Calculated properties

[the Bethe-Salpeter equation (on r2SCAN's bands)] Sr2OI2 (Ibam), gap: HSE06: BSE binding energy of the lowest singlet exciton = 0.543 eV, exciton singlet–triplet splitting = 44.1 meV
[r²SCAN] LaFeNiAs2 (I-4m2): magnetic moment = 0.00 μ_B/atom
[r2SCAN+U] AgMoF8 (I-4m2): E_form = -2.14 eV/atom
[r2SCAN+rVV10] Cs2BaCaSb2 (P4/nmm): theoretical density = 4.08 g cm⁻³, energy above the convex hull of competing phases = 39 meV atom⁻¹, cohesive energy Ec = 2.92 eV/atom
[r2SCAN+rVV10] RbSbO3 (R-3): calculated direct gap Eg^dir = 3.72 eV
[GGA-PBE] NaBaInP2 (Cmc21): calculated direct gap Eg^dir = 0.68 eV
[r²SCAN] La2CoMnO6 (P21/c): max. atomic moment = 2.66 μB, spontaneous magnetization = 0.60 T, min(E_non-FM) − EFM = 8 meV per magnetic atom [experimental value: saturation moment per atom 0.568 μB (powder, 5 K, vibrating-sample magnetometry at 5 T)]
[r2SCAN+D4] BiAsI3Br3 (P-1): E_form = -0.48 eV/atom